Calculated properties

| compound | space group | method | volume [Å³ per atom] | experiment |
|---|---|---|---|---|
| AgAlS2 | Ama2, orthorhombic | PET-OMAD-S (machine-learned potential) | 20.9 | AgAlS2 (P3m1): volume 18.14 Å³/atom (diffraction) |